First-principles data

Task: estimate the r2SCAN+rVV10 result for CsAuBr₂Cl (space group I4/mmm).
Answer: formation energy from the elements -1.13 eV atom⁻¹

Task: estimate the DFT-r2SCAN result for NbON (space group Pca21).
Answer: magnetic moment per atom 0.00 Bohr magnetons per atom

Q: What does DFT-r2SCAN give for ThTeO5 (space group C2/c)?
A: The calculated density is 7.03 g/cm3, the energy relative to the most stable decomposition products is -38 meV/atom and the cohesive energy per atom is 5.57 eV atom⁻¹.

Q: What does DFT-r2SCAN give for La$_3$Ti$_2$N$_6$ (space group I4/mmm, #139)?
A: The magnetic moment per atom is 0.00 Bohr magnetons per atom.

As measured, SnWO4 (phase not stated) has a formation enthalpy of -1163 kJ/mol, or -2.009 eV/atom (298 K).
Q: What does DFT-r2SCAN give for SnWO$_4$ (space group P2$_1$/c, #14)?
A: The formation energy from the elements is -2.00 eV atom⁻¹.

Q: What does DFT-r2SCAN give for MgB2S4 (space group I-4)?
A: The high-frequency dielectric constant ε$_∞$ is 5.38, the frequency of the lowest-lying optic mode at the zone centre is 159 cm^-1, the top of the phonon spectrum at Γ with the LO–TO correction applied is 736 cm^-1 and the average polar-mode frequency ⟨ω⟩ is 218 cm^-1.

Q: What does DFT-r2SCAN give for Li$_7$CaCu (space group P4mm, #99)?
A: The formation energy from the elements is 0.02 eV atom⁻¹.

Task: estimate the DFT-r2SCAN result for RbSbB$_2$O$_6$ (space group Pmn2$_1$, #31).
Answer: calculated Kane parameter E$_p$ for the transition across the lowest direct bandgap 0.56 eV

Task: estimate the DFT-r2SCAN result for ThAs (space group Fm-3m, #225).
Answer: ρ$_{ph}$(300 K) along the best-conducting direction (r2SCAN) 17.45 micro-ohm cm, ρ$_{max}$/ρ$_{min}$ over crystal directions in r2SCAN 1, ρ$_{ph}$(77 K) from Ziman's formula with r2SCAN 3.33 micro-ohm cm, temperature coefficient of the phonon-limited resistivity at 300 K in r2SCAN 0.35 % per K, τ$_{Drude}$ (300 K, r2SCAN) 9.7 fs and ħω_p (r²SCAN) 5.37 eV

Q: What does r2SCAN+rVV10 give for NaW$_3$O$_9$ (space group Pmmm, #47)?
A: The volume is 13.4 Å^3/atom.

Task: estimate the DFT-r2SCAN result for K$_4$MgCl$_6$ (space group R-3c, #167).
Answer: volume 27.9 Å^3/atom

When SnS (orthorhombic, distorted NaCl, Pnma) is measured, the static permittivity is 32.
Task: estimate the r2SCAN+rVV10 result for SnS (space group P2$_1$/m, #11).
Answer: low-frequency dielectric constant 45.0

Task: estimate the DFT-r2SCAN result for CsPtP (space group P-6m2).
Answer: formation energy from the elements -0.57 eV atom⁻¹

Task: estimate the DFT-r2SCAN result for Ba$_2$CaGa (space group Cmmm, #65).
Answer: maximum local magnetic moment 0.08 μ_B, saturation magnetization 0.06 T, abs((N_↑ − N_↓)/(N_↑ + N_↓)) at E$_F$ 7 % and lowest energy among non-FM spin configurations, referenced to FM 17.1 meV per magnetic atom

Q: What does DFT-PBEsol give for beta-MgAgSb (space group P4/nmm, #129)?
A: The resistivity of a square wire of width 8 nm at 300 K is 90.3 micro-ohm cm.

Q: What does DFT-PBEsol give for LiZnAl6 (space group Fm-3m)?
A: The Allen–Dynes logarithmic average frequency is 21.8 meV, the clean-limit London penetration depth is 25 nm, the ξ$_0$ (clean limit) is 912 nm, the spread of SC gap Δ(k) over the FS is 25 % and the electron–phonon coupling constant times mean square phonon energy is 334 meV².

Q: What does DFT-r2SCAN give for SrBeO2 (space group Cmce)?
A: The magnetic moment per atom is 0.00 Bohr magnetons per atom.

Task: estimate the DFT-r2SCAN result for TlBa$_2$TaO$_6$ (space group I4/m, #87).
Answer: calculated density 8.40 g/cm3, energy relative to the most stable decomposition products -38 meV/atom and cohesive energy per atom 5.79 eV atom⁻¹

Q: What does r2SCAN+rVV10 give for Sc$_3$I$_5$Br (space group P3m1, #156) (remark: the magnetic order is undecided)?
A: The maximum local magnetic moment is 0.64 μ_B, the saturation magnetization is 0.08 T, the abs((N_↑ − N_↓)/(N_↑ + N_↓)) at E$_F$ is 38 % and the lowest energy among non-FM spin configurations, referenced to FM is 2 meV per magnetic atom.

Task: estimate the DFT-r2SCAN result for Li$_2$MgZn (space group F-43m, #216).
Answer: calculated density 2.50 g/cm3, energy relative to the most stable decomposition products 15 meV/atom, cohesive energy per atom 1.70 eV atom⁻¹ and N(E$_F$) 0.35 per eV per atom

Task: estimate the DFT-r2SCAN result for Au2Zn2Sn (space group I4/mmm).
Answer: volume 18.7 Å^3/atom

Task: estimate the DFT-HSE06 result for Nb$_2$VN$_5$ (space group Cmcm, #63).
Answer: calculated direct gap E$_g$^dir 1.34 eV

Experiment gives BaLa2Ti3O10 (C222) a band gap of 3.33 eV (powder, diffuse reflectance).
Task: estimate the DFT-r2SCAN result for BaLa$_2$Ti$_3$O$_{10}$ (space group Cmcm, #63).
Answer: calculated band gap 2.53 eV

Q: What does r2SCAN, of the electrons alone give for LuOAt (space group Pmmn)?
A: The double refraction is 0.289 and the index of refraction is 2.111.